T′-neodymium cuprate in I4/mmm was studied in LDA, where its average volume per atom equals 13.0 Å3/atom. Experimentally, Nd2CuO4 (I4/mmm) has a volume of 13.53 Å³/atom (diffraction).